Al2BP3 in P3m1, #156, -1% biaxial strain parallel to (0001)
functional: vdW-DF-cx
calculated Eg^dir: 1.324 eV

NaHSe in Amm2, #38
functional: r2SCAN+rVV10
average electron effective mass: 0.28 mₑ

CaMgLuWO6 in Cm, #8
functional: PBEsol
near-Fermi-level density of states (DOS, window half-width ≈ 0.2 eV): 0.499 states/eV per atom
G_Hill: 71.99 GPa
E_VRH: 188.6 GPa
Poisson's ratio (Hill): 0.310
isotropic aggregate VP: 6.053 km/s
transverse sound velocity vt of the polycrystalline aggregate: 3.176 km/s

TaIrCuAl in F-43m
functional: PBEsol
incompressibility: 225 GPa

Ti2WC2Si in P3m1
functional: PBEsol
lowest Γ-point phonon frequency excluding acoustic modes (imaginary reported as negative): 70.91 cm⁻¹

CdMg2S2Se in Imm2, #44
functional: r2SCAN
remark: doubtful
hole conductivity effective mass (directional harmonic mean): 0.867 mₑ

epsilon-TiO
functional: PBEsol
product of resistivity and electron mean free path along the c direction: 49.48 10⁻¹⁶ Ω m²

L11 CuNi
functional: HISS
remark: doubtful
mean atomic volume: 11.7 Å^3/atom

BaCo2Sn2 in I4/mmm, #139
functional: PBEsol
C13: 49.07 GPa
C33: 77.37 GPa
C44: 19.51 GPa
largest local magnetic moment (spin contribution): 0.470 μB
Poisson's ratio (Hill): 0.335
isotropic aggregate VP: 3.545 km/s

Na2PbSnCl6 in R3, #146
functional: MACE-MPA-0 (machine-learned potential)
formation energy per atom: -1.50 eV per atom

NbRu2 in P63/mmc, #194
functional: PBEsol
remark: without LO-TO splitting
highest phonon wavenumber at q = 0 (without LO–TO splitting): 233 cm⁻¹

TiMo2CN2 in P3m1
functional: HSE06
C33: 851.9 GPa
C44: 204.1 GPa
largest local magnetic moment (spin contribution): 0.302 μB
Poisson's ratio (Hill): 0.223
isotropic aggregate VP: 9.197 km/s
transverse sound velocity vt of the polycrystalline aggregate: 5.489 km/s

Sn3InO in Pm-3m, #221
functional: LDA
calculated E_gap: 0.00 eV

ZnSb2S in R3m
functional: PBEsol+D3
formation energy per atom: -0.25 eV per atom

Na2InGaH4 in Amm2, #38
functional: r2SCAN
remark: doubtful: two programs disagree under PBEsol
average ε∞: 6.258
isotropically averaged refractive index n(λ → ∞): 2.502

MnGe4SSe4 in R3m, #160
functional: WC
remark: not the ground state; doubtful: it includes the strain energy of another functional's geometry
formation energy per atom: -0.32 eV per atom

SrMgAgZn in R3m, #160
functional: PBEsol
near-Fermi-level density of states (DOS, window half-width ≈ 0.2 eV): 0.540 states/eV per atom
average vF: 6.402 10⁵ m/s
G_Hill: 17.67 GPa
E_VRH: 45.59 GPa
C11: 82.85 GPa
C12: 35.74 GPa

HfO2 in P42/nmc, #137
functional: PBEsol
mean atomic volume: 10.9 Å^3/atom
measured: HfO2 (P21/c): volume = 11.53 Å³/atom (diffraction)

IrAsO4 in I41md, #109
functional: PBEsol
mean atomic volume: 10.4 Å^3/atom

CdGaAsS in R3m, #160
functional: PBEsol
average electron effective mass: 0.04 mₑ

Sc2HfO2 in Immm, #71
functional: r2SCAN
remark: without LO-TO splitting
highest phonon wavenumber at q = 0 (without LO–TO splitting): 506 cm⁻¹

Zr3C2 in P-3m1
functional: r2SCAN
formation energy per atom: -0.90 eV per atom

GaBNP in P3m1, #156, P = 6 GPa
functional: r2SCAN
mean atomic volume: 11.4 Å^3/atom

MnFe2Co3 in P2/m, #10
functional: PET-OMat-S (machine-learned potential)
remark: without LO-TO splitting
highest phonon wavenumber at q = 0 (without LO–TO splitting): 293 cm⁻¹